Computed values

1. AuPt2Sn in P4/mmm: PBEsol density of states within about 0.2 eV of the Fermi energy 0.499 states/eV per atom, mean Fermi velocity ⟨vF⟩ 5.120 10⁵ m/s
2. Ge2STe in Cm: HSE06 calculated E_gap 0.80 eV
3. Sn5SSe3Te in R3m, +0.75% uniaxial strain along [0001]: r2SCAN (remark: without LO-TO splitting) maximum zone-center phonon frequency (no LO-TO splitting) 206 cm^-1
4. NbGa in Cmcm: PET-OMAD-S (machine-learned potential) mean atomic volume 16.2 Å³ per atom
5. BaCu2Se2 in I41/amd: mBEEF calculated E_gap 2.18 eV; vs measured: BaCu2Se2 (Pnma): band gap = 1.63 eV (diffuse reflectance)
6. Al5PAsSb3 in Imm2: SevenNet-l3i5+D3(BJ) (machine-learned potential) E_f -0.22 eV per atom
7. Zr3S2Se4 in R3, at 1.5 GPa: rVV10 softest optical mode frequency at q = 0 (negative if unstable) 63.55 cm^-1
8. Rb2LiAlF6 in Fm-3m: HSE06+BSE lowest direct exciton binding energy 1.587 eV, n(589 nm) with excitonic effects 1.510
9. CaCuC2 in Amm2: MACE-MPA-0 (machine-learned potential) Hill-averaged shear modulus GH 47.67 GPa, Young's modulus E in the Hill approximation 118.7 GPa, VRH Poisson's ratio 0.245, vL (polycrystal) 5.968 km s⁻¹, aggregate shear-wave velocity VS 3.469 km s⁻¹, elastic-constant Debye temperature TD 482.7 K
10. Rh in P63/mmc, -1% biaxial strain in the (0001) plane: PET-OMat-S (machine-learned potential) strain energy per atom 4.416 meV per atom, mean in-plane stress (negative in compression) -5.177 GPa
11. InSeF in P63mc: PBEsol (remark: doubtful: the cell is unstable against strain in DFT) second-order elastic constant C11 70.61 GPa, second-order elastic constant C12 104.2 GPa, second-order elastic constant C13 58.37 GPa, second-order elastic constant C33 113.1 GPa, second-order elastic constant C44 26.14 GPa
12. BaNi2Cd in R-3m: HSE06 mean atomic volume 23.0 Å³ per atom
13. La3ScSe4O4 in C2: HSE06 calculated E_gap 1.24 eV
14. CeIrCoO6 in P312: MACE-MPA-0 (machine-learned potential) (remark: without LO-TO splitting) maximum zone-center phonon frequency (no LO-TO splitting) 641 cm^-1
15. zircon-type ZrSiO4: HSE06 calculated Eg^dir 6.769 eV
16. LuScS2O6ClF in Pm: PBEsol E_f -2.33 eV per atom
17. Cd2SeTe in R-3m: PBEsol mean atomic volume 24.6 Å³ per atom
18. CoPtCu10 in C2/m, at 1.5 GPa: r2SCAN mean atomic volume 11.8 Å³ per atom
19. Al7PSb6 in I-4m2: HSE06 calculated E_gap 1.48 eV
20. NaAgYInI6 in R3: PBEsol εs 11.9
21. Mg5S4Te in I-4: r2SCAN εs 6.7
22. Cd4Se3Te in Cm: PBEsol softest optical mode frequency at q = 0 (negative if unstable) 28.89 cm^-1
23. MgHgBeS3 in Imm2: r2SCAN mass density 4.433 g/cc, average nearest-neighbor distance 2.320 Å, unit-cell edge length a 3.793 Å, unit-cell edge length b 3.821 Å, c-axis lattice parameter 17.06 Å, average distance from the Be site to its 4 nearest neighbors 2.192 Å
24. Ca3Cd2Se4Te in Cm: r2SCAN mass density 4.963 g/cc, average nearest-neighbor distance 2.829 Å, unit-cell edge length a 13.27 Å, unit-cell edge length b 5.891 Å, c-axis lattice parameter 9.258 Å, angle between the a and c axes of the conventional cell 133.2 °